Ru$_{2}$Mo$_{3}$N$_{5}$ in P$\bar{6}$m2 by PBEsol => formation energy -0.07 eV/atom
NbRh$_{5}$ in Cmmm by HISS => computed band gap 0.00 eV
WFe$_{4}$ in Fmmm by HSE06 => magnetic moment 2.09 μB/atom
ordered Al$_{0.5}$In$_{0.5}$N in Pmc2$_{1}$ by vdW-DF3-opt1 => computed smallest direct gap 1.335 eV [measured: Al0.5In0.5N (alloy, wurtzite, P63mc): optical gap = 2.56 eV (film, sputtered on sapphire, degenerate n-type 10^20-10^21 cm-3, Burstein-Moss shifted)]
Zn$_{2}$Si$_{2}$As$_{3}$P in C2 by r2SCAN => volume 20.8 Å³/atom
VMo in Pm-3m, 1 + 1 superlattice by PBEsol => electrons' mean free path at 300 K 12.30 nm
Sr2SnBi2 in Cmc21 by r2SCAN0 => volume 36.3 Å³/atom
Mg$_{2}$ScZrAu$_{2}$Cu$_{2}$ in P$\bar{4}$m2, on the lattice of Mg2ScZrAu2Ag2 by HSE06 => density of states within about 0.2 eV of the Fermi level 0.544 states/eV per atom
PtSSe in C2/m, +2.4% biaxial strain in the (100) plane by PET-OMat-S+D3(BJ) (machine-learned potential) => energy relative to the unstrained cell 13.45 meV/atom, mean in-plane stress, positive in tension 4.212 GPa
ordered In0.25Ga0.25Al0.5P in P-42m by r2SCAN+D3(BJ) => computed band gap 1.90 eV
MgLu$_{2}$Ag in Fm$\bar{3}$m by HSE06 (remark: without LO-TO splitting) => highest zone-center phonon 228 cm-1
Ta$_{2}$CrMn$_{3}$ in R$\bar{3}$m by RPA@PBEsol (remark: doubtful: it includes the strain energy of another functional's geometry) => formation energy -0.19 eV/atom
W6PtAg in Pm-3, on the lattice of Nb6PtAg by optB88-vdW => density of states within about 0.2 eV of the Fermi level 1.022 states/eV per atom
MgScAu$_{2}$ in P6$_{3}$/mmc by vdW-DF => computed band gap 0.00 eV
Mg2BeHgZn2S6 in C2 by r2SCAN => static dielectric constant 8.9
FrRbTiCl$_{6}$ in F$\bar{4}$3m, on the lattice of FrCsTiCl6 by PET-MAD-S 1.6 (machine-learned potential) => lowest optical phonon at the zone centre (negative if imaginary) 47.07 cm⁻¹
iodine trifluoride in Cmc2$_{1}$ by DD-r2SCANH => computed band gap 4.85 eV
ordered InAs$_{0.8}$Sb$_{0.2}$ in I$\bar{4}$m2, +2.4% uniaxial strain along [001], other dimensions held by PBEsol => energy relative to the unstrained cell 3.835 meV/atom, uniaxial stress, positive in tension 1.724 GPa
Pb$_{2}$MgSnTe$_{4}$ in P4mm by PET-OMat-S (machine-learned potential) (remark: without LO-TO splitting) => highest zone-center phonon 184 cm-1
diniobium nitride in R$\bar{3}$m by PET-OMat-S (machine-learned potential) (remark: without LO-TO splitting) => highest zone-center phonon 548 cm-1
MgAl$_{2}$TiO$_{6}$ in R3, -3.6% uniaxial strain along [0001] by DD-RSH-CAM => computed smallest direct gap 7.021 eV
Hf$_{2}$TaNbC$_{4}$ in P2/m by r2SCAN+SOC => volume 11.8 Å³/atom
ScNbW$_{4}$ in F$\bar{4}$3m, on the lattice of ScZrW4 by PBEsol => resistivity at 300 K 12.5 μΩ cm
NbCuNi6 in Cmmm, -1% biaxial strain in the (001) plane by PET-OMAD-S (machine-learned potential) => lowest optical phonon at the zone centre (negative if imaginary) 115.6 cm⁻¹
BaLaNiO$_{4}$ in I4mm by MACE-MPA-0 (machine-learned potential) => elastic constant C44 57.78 GPa, Poisson's ratio (Hill average) 0.290, longitudinal speed of sound in a polycrystal 4.993 km/s, transverse speed of sound in a polycrystal 2.717 km/s, elastic Debye temperature 371.1 K [measured: BaLaNiO4 (tetragonal K2NiF4 type, I4/mmm): Debye temperature = 327 K (ceramic, calorimetric, low-temperature specific heat below 16 K)]
MgZr3C in Pm-3m by r2SCAN => resistivity at 300 K 34.1 μΩ cm
Ni$_{3}$PtN in Pm$\bar{3}$m by MACE-MPA-0 (machine-learned potential) => volume 10.9 Å³/atom
Mg$_{3}$NiO$_{4}$ in Pm$\bar{3}$m, -3% uniaxial strain along [110] by r2SCAN+rVV10 => magnetic moment 0.00 μB/atom
La$_{5}$Te in P4/mmm by HSE06 => computed band gap 0.00 eV
NiSbAs in Pmn2$_{1}$ by r2SCAN => volume 18.6 Å³/atom
CsNa2SbSe4 in I-42m by r2SCAN => computed band gap 1.99 eV
thallium niobate in P4mm by PBEsol (remark: doubtful: it relaxed to a cell whose proportions differ from the given one's by over 8%) => computed band gap 1.38 eV